Simulation summary

Compound	Space group	Case	Method	Remark	V/N [Å3/atom]	observed
tetragonal MnPt7	No. 139	+0.75% [001] uniaxial strain	PBEsol	-	14.8	-
trigonal Hf2MoS8Ta	No. 156	-	LDA	-	18.8	-
cubic HfNaNbO6Sr	No. 216	(001) plane strained biaxially by +2%	PBEsol	-	13.5	-
tetragonal ordered Ni3Si0.5Ge0.5	No. 123	+2% [100] uniaxial strain	PET-OMat-S (machine-learned potential)	-	11.1	-
cubic Ir3Si	No. 225	-	r²SCAN	-	14.2	-
monoclinic As6B4BiGa4Sb	No. 6	-	PET-OMAD-S (machine-learned potential)	-	19.4	-
hexagonal CuMgSb	No. 194	-	vdW-DF-cx	-	20.3	CuMgSb (F-43m): volume = 19.55 Å³/atom (diffraction)
rhombohedral Al3In2N3P2	No. 160	+1.5% [0001] uniaxial strain	PBEsol	-	15.9	-
monoclinic C3NbTi2W	No. 8	(001) plane strained biaxially by -1.2%	PET-MAD-S 1.6 (machine-learned potential)	-	11.4	-
rhombohedral Al7As4Sb3	No. 146	+2.4% [0001] uniaxial strain	rVV10	-	26.9	-
rhombohedral O3PbZn	No. 155	R32 atomic arrangement with 57% mixed pairs	HSE06	-	12.3	-
cubic AuSe4W2	No. 227	-	LDA	-	20.9	-
hexagonal CoHf3SSeTi3	No. 174	(0001) plane strained biaxially by +1.6%	PET-OMAD-S (machine-learned potential)	-	16.2	-
orthorhombic BiSc2Se	No. 59	-	PET-MAD-S 1.6 (machine-learned potential)	-	23.6	-
tetragonal AgGaMn2Se4	No. 121	-	r²SCAN	not the ground state	25.2	-
Ga6NP5	P3m1	+1% biaxial strain in the (0001) plane	GFN1-xTB (tight binding)	-	21.3	-